According to DFT (PBE), Pb2SSe (P4/mmm) has a computed energy band gap of 0.36 eV. When PbS0.5Se0.5 (alloy, Fm-3m) is measured, the band gap is 0.33 eV (300 K).

According to DFT (PBE), Mg2Sn2SiGeO10 (Cm) has a ΔEf of -1.97 eV/atom.

At the AM05 level, B1 magnesium monoxide shows a computed largest gap near EF of 4.745 eV and a computed electronic gap between occupied and empty levels of 4.745 eV. Measurements on it find a band gap of 7.5 eV (cubic).

According to DFT-LDA, Ti2HfCN2(10-10) surface (P-3m1) (5.3 Å film) has a D(E) averaged from about 0.2 eV below to about 0.2 eV above EF of 0.551 states/eV per atom.

At the RPBE level, CuInSSe(11-20) surface (R3m) (4.0 Å film) shows a VBM depth below vacuum of 5.11 eV.

At the DFT (PBEsol) level, a neutral Ga vacancy defect in SC16 gallium monoarsenide (32-atom cell, Ga-rich) (remark: doubtful: it includes the strain energy of another functional's geometry) shows a formation energy of 2.12 eV.

According to DFT (PBEsol), SiGe7 (P-43m) has a ΔEf of 0.01 eV/atom.

At the HSE06+D3(BJ) level, a Hg dopant on an Al site in GaAlSb2 (Cm) (under -1.5% of biaxial strain in the (11-20) plane, 1 in 8) shows a M_tot per cell of 1 μB and a largest single-site spin moment (m_max) of 0.063 μB.

At the DFT (PBE) level, YMn6SnGe5 (P-6m2) shows a magnetic moment of 0.91 μB per atom.

At the rev-vdW-DF2 level, an isolated sheet of PtTe (R-3m) (2 layers) shows a D(E) averaged from about 0.2 eV below to about 0.2 eV above EF of 0.499 states/eV per atom.

According to DFT (PBE), PbSi3Ge4 (P-43m) has a ρ_calc of 4.955 g/cm3, an average nearest-neighbor distance ⟨dNN⟩ of 2.490 angstrom, a lattice constant a of 5.799 angstrom, a mean bond length at the Si site for 4-fold coordination of 2.467 angstrom and a mean bond length at the Pb site for 4-fold coordination of 2.655 angstrom.

According to r²SCAN0, the (11-20) surface of In2GaAl2P5 (R3m) (8.0 Å film) has an E_vac − E_CBM of 3.57 eV.

At the r²SCAN+rVV10 level, a neutral S vacancy defect (site 3 of 3) in MoSTe (Cm) (27-atom cell) shows a computed largest gap near EF of 0.523 eV and a computed electronic gap between occupied and empty levels of 0.523 eV.

According to PBE+D3(BJ), Al5Ga3Te3Se3S2 (Pm) has a ΔEf of -0.54 eV/atom.

At the PW91 level, a neutral Mo vacancy defect (site 1 of 2) in RuMo3Si8 (Cmmm) (24-atom cell) shows a D(E) averaged from about 0.4 eV below to about 0.4 eV above EF of 0.371 states/eV per atom.

According to DFT (PBEsol), a neutral W vacancy defect in a sheet of tungsten(IV) selenide (WSe2) (36-atom cell) (remark: doubtful: the moment doesn't fit the electron count, so bands are partly filled on this k-mesh) has a M_tot per cell of 1.5 μB and a largest single-site spin moment (m_max) of 0.066 μB.

According to DFT (PBE), zincblende gallium bismide(110) surface (17.9 Å film) (remark: doubtful) has a D(E) averaged from about 0.2 eV below to about 0.2 eV above EF of 0.055 states/eV per atom.

According to DFT (PBEsol), NiAg(10-10) surface (R-3m) (4.7 Å film) has a work function φ of 4.84 eV.

According to DFT (PBEsol), an As dopant on a S site in cadmium monosulfide (CdS) (Imm2) (under +0.75% of biaxial strain in the (110) plane, 25% As) has a computed largest gap near EF of 0.664 eV and a computed electronic gap between occupied and empty levels of 0.000 eV. When undoped CdS (phase not stated) is measured, the band gap is 2.42 eV (direct, bulk).

At the DFT-LDA level, a neutral Se vacancy defect in a sheet of gallium monoselenide (GaSe) (under -0.8% of biaxial strain in its plane, 36-atom cell, Ga-rich) (remark: doubtful: it includes the strain energy of another functional's geometry) shows a formation energy of 1.74 eV.

According to DFT (PBEsol), an Al dopant on a Si site (5-fold site) in LaIrSi3 (I4mm) (1 in 15) has a D(E) averaged from about 0.4 eV below to about 0.4 eV above EF of 0.314 states/eV per atom.

According to vdW-DF-cx, a film with its surfaces parallel to the (0001) planes of titanium (Ti) (about 12 Å thick, with Ta for the outermost Ti) has a D(E) averaged from about 0.2 eV below to about 0.2 eV above EF of 1.635 states/eV per atom.

At the HSE06 hybrid DFT level, wurtzite gallium(III) antimonide(11-20) surface (8.6 Å film) shows a VBM depth below vacuum of 5.14 eV. When GaSb (F-43m) is measured, the ionisation energy is 4.76 eV.

According to MS2, zinc tin antimonide (ZnSnSb2) (I-42d) has a computed electronic gap between occupied and empty levels of 0.105 eV.